Simulation summary

Task: estimate the r2SCAN+U result for NiPtGeO5 [P-1].
Answer: mean atomic volume 10.0 Å³/atom

Task: estimate the r²SCAN result for AlNaO8Se2 [#12].
Answer: mean atomic volume 12.6 Å³/atom

Task: estimate the r2SCAN+U result for LaO3Ti [#167].
Answer: mean atomic volume 12.5 Å³/atom
Experiment gives LaO3Ti (Pm-3m) a volume of 12.05 Å³/atom (diffraction).

Q: What does r2SCAN+rVV10 give for Bi2MgPd [#63]?
A: The mean atomic volume is 24.1 Å³/atom.

Q: What does r2SCAN+rVV10 give for AuBiMg [#216]?
A: The mean atomic volume is 24.1 Å³/atom.

Task: estimate the r2SCAN+rVV10 result for AgGaNb2S5 [P21/m].
Answer: mean atomic volume 19.1 Å³/atom

Task: estimate the r²SCAN result for CaS4Sc2 [#63].
Answer: mean atomic volume 20.8 Å³/atom
In the lab, CaS4Sc2 (Pnma) shows a volume of 20.63 Å³/atom (diffraction).

Task: estimate the r2SCAN+rVV10 result for FeGa2S5 [P21].
Answer: mean atomic volume 17.8 Å³/atom

Task: estimate the r²SCAN result for Ta4N5 [I4/m].
Answer: mean atomic volume 11.2 Å³/atom

Q: What does r²SCAN give for Ca2MgO3 [#194]?
A: The mean atomic volume is 12.2 Å³/atom.

Task: estimate the HSE result for rutile F2Pd [#136].
Answer: mean atomic volume 14.2 Å³/atom
Measurements on F2Pd (P42/mnm) find a volume of 13.87 Å³/atom (diffraction).

Q: What does r2SCAN+U give for Ba3LaMo3O12 [#2]?
A: The mean atomic volume is 13.9 Å³/atom.

Q: What does r²SCAN give for In [#63] (ISPIN = 1)?
A: The mean atomic volume is 26.7 Å³/atom.
As measured, In (I4/mmm) has a volume of 26.02 Å³/atom (diffraction).

Task: estimate the r²SCAN result for Cu3Ga5Mn8 [#123].
Answer: mean atomic volume 13.8 Å³/atom

Q: What does r2SCANh give for Li2Mo4O4(OH)N3 [C2/m]?
A: The mean atomic volume is 9.6 Å³/atom.

Q: What does r²SCAN give for Mo3N4 [#14]?
A: The mean atomic volume is 10.8 Å³/atom.

Q: What does r2SCAN+rVV10 give for Cr2Se2S [P21/m]?
A: The mean atomic volume is 19.1 Å³/atom.

Task: estimate the r2SCAN+rVV10 result for O7Sb2Sn [#65].
Answer: mean atomic volume 13.7 Å³/atom

Task: estimate the r²SCAN result for Mo2N5Y [#63].
Answer: mean atomic volume 15.6 Å³/atom

Task: estimate the r²SCAN result for IrO4Rb3 [#139].
Answer: mean atomic volume 19.8 Å³/atom

Q: What does r2SCAN+U give for CuFeMgO3 [#14]?
A: The mean atomic volume is 10.8 Å³/atom.

Q: What does r²SCAN give for Ba2P4SiTi [#5]?
A: The mean atomic volume is 26.3 Å³/atom.

Q: What does r2SCAN+rVV10 give for GaNiTe2 [#156]?
A: The mean atomic volume is 24.9 Å³/atom.

Task: estimate the r²SCAN result for Y4B3 [P21/c].
Answer: mean atomic volume 20.7 Å³/atom

Task: estimate the r²SCAN result for BaYCuO3 [C2/c].
Answer: mean atomic volume 18.0 Å³/atom

Q: What does r2SCAN+U+rVV10 give for F2SeW [#15]?
A: The mean atomic volume is 17.6 Å³/atom.

Task: estimate the HSE result for CaV6Re4O24 [R-3].
Answer: mean atomic volume 15.4 Å³/atom

Q: What does r²SCAN give for AlFe2Mo [#225]?
A: The mean atomic volume is 13.0 Å³/atom.

Task: estimate the r²SCAN result for Mg4Na4Pb3 [#139].
Answer: mean atomic volume 25.8 Å³/atom

Q: What does HSEsol give for Li2HgS2 [P-4m2]?
A: The mean atomic volume is 19.1 Å³/atom.

Q: What does r2SCAN+rVV10 give for In14Mg4Sb17 [#156]?
A: The mean atomic volume is 33.4 Å³/atom.

Q: What does r²SCAN give for Co5Ge3 [#15]?
A: The mean atomic volume is 12.1 Å³/atom.